First-principles data

Tl3TaS4 (I-43m)
functional: HSE06, corrected for spin-orbit coupling
formation energy from the elements: -0.69 eV/atom

cotunnite (PbCl$_{2}$) (Pnma)
functional: PBEsol
formation energy from the elements: -1.19 eV/atom
measured: formation enthalpy -359.6 kJ/mol (PbCl2 structure)

strontianite (SrCO$_{3}$), on the r2SCAN structure
functional: RPA
atomization energy per atom: 5.67 eV/atom

orthorhombic Ca$_{2}$Ge
functional: LAK
theoretical lowest direct bandgap: 0.59 eV

beta-CdTeO3 (Pnma)
functional: LAK
theoretical lowest direct bandgap: 3.13 eV

spinel ZnCr$_{2}$S$_{4}$
functional: BLYP
cell parameter a: 10.204 Å
measured: a = 9.974 Å (kalininite)

epsilon-Cu$_{3}$Sn (Cmcm)
functional: r²SCAN+D3
cell parameter a: 5.437 Å
cell length b: 47.376 Å
c: 4.253 Å
measured: a = 5.521, b = 47.781, c = 4.334 Å (293 K, diffraction, on the paper's own axes)

L12 CoPt$_{3}$
functional: PBEsol
volume: 14.1 Å³ per atom
measured: volume 14.06 Å³/atom (diffraction)

chalcopyrite ZnSnP$_{2}$
functional: revPBE
optical permittivity ε$_{opt}$: 12.4
measured: electronic permittivity 8.08 (chalcopyrite, 300 K)

Ba$_{2}$SmInSe$_{5}$ (barium samarium indium selenide) (Cmc2$_{1}$)
functional: SCAN
formation energy from the elements: -1.88 eV/atom

wurtzite AlN (P63mc)
functional: r²SCAN
C$_{33}$: 384 GPa
C$_{44}$: 123 GPa
C$_{66}$: 135 GPa
measured: C33 395 GPa (wurtzite), C44 120 GPa (wurtzite, 300 K), C66 130 GPa

Heusler Pd$_{2}$ZrIn
functional: r²SCAN+rVV10
formation energy from the elements: -0.76 eV/atom

half-Heusler HoNiSb
functional: PBE0
remark: 4f levels left out
theoretical electronic band gap: 1.03 eV
measured: band gap 0.15 eV (thermal activation gap)

BiCu$_{3}$S$_{3}$ (bismuth copper sulfide) (P2$_{1}$2$_{1}$2$_{1}$), on the r2SCAN structure
functional: TASK
theoretical electronic band gap: 1.30 eV
measured: band gap 1.2 eV (wittichenite)

GdAlO$_{3}$ perovskite (Pnma)
functional: HSE06+D3
remark: in its own antiferromagnetic order
total magnetic moment per atom: 0.00 μB/atom

NiO (nickel oxide) (Fm-3m)
functional: r²SCAN+rVV10
isotropic shear modulus: 103 GPa
tensile modulus (isotropic): 267 GPa
isotropic Poisson ratio ν: 0.301
C$_{11}$: 419 GPa
C$_{12}$: 126 GPa
C$_{13}$: 126 GPa
measured: shear modulus 90.77 GPa (single crystal, 298 K), Young's modulus 231.9 GPa (single crystal, 298 K), Poisson's ratio 0.28 (single crystal, 298 K), C11 271 GPa (298 K, ultrasonic), C12 125 GPa (298 K, ultrasonic)